Computed values

Formula	Symmetry	Case	experiment	Theory	Remark	Highest optical phonon frequency at Γ [cm⁻¹]
HgZnSSe	R3m	at 2 GPa	-	optB88-vdW	without LO-TO splitting	296
double perovskite Ba2ScNbO6	-	-	-	SevenNet-0+D3(BJ) (machine-learned potential)	without LO-TO splitting	772
WMo	Cmmm	-	-	GGA-PBEsol	without LO-TO splitting	252
Tl4As3 (thallium arsenide)	R-3m	-	-	PET-OMat-S (machine-learned potential)	without LO-TO splitting	98
In2Ga2AlSb5 (indium gallium aluminum antimonide)	R3m	ε_biax = +1.5% in the (0001) plane, all other strains zero	-	r²SCAN	without LO-TO splitting	310
rhombohedral LaAlO3	R-3c	under uniaxial strain of +0.8% in the [1-100] direction	-	LDA	without LO-TO splitting	773
2H-WSe2	P63/mmc	external pressure of 4 GPa	WSe2 (P63/mmc) at ambient pressure: highest zone-centre phonon = 310 cm⁻¹ (resonant Raman scattering)	LDA	without LO-TO splitting	314
ScCrH2 (scandium chromium hydride)	Pmmm	-	-	GGA-PBEsol	without LO-TO splitting	1459
ZrS2 (zirconium sulfide)	-	2D slab	-	GGA-PBEsol	without LO-TO splitting	342
Sc3GaN4	C2/m	-	-	GGA-PBEsol	without LO-TO splitting	642
CuTaO3 (copper tantalum oxide)	Cmcm	-	-	GGA-PBE	without LO-TO splitting	808
c-BN	-	under uniaxial strain of +1.2% in the [110] direction	unstrained BN (zinc blende (cubic), F-43m): highest zone-centre phonon = 1056 cm⁻¹ (Raman scattering)	non-SCC DFTB (tight binding)	without LO-TO splitting	878
ScLaSi2O7	C2	-	-	MACE-MPA-0 (machine-learned potential)	without LO-TO splitting	940
trigonal Se	-	-	highest zone-centre phonon = 237 cm⁻¹ (trigonal selenium, single crystal, A1, Raman)	GGA-PBE	without LO-TO splitting	226
WC (tungsten carbide)	Fm-3m	under biaxial strain of -0.5% in the (110) plane	-	GGA-PBE	without LO-TO splitting	428
Sn2TaNb3Ge4Sb2	I4mm	-	-	SevenNet-l3i5 (machine-learned potential)	without LO-TO splitting	284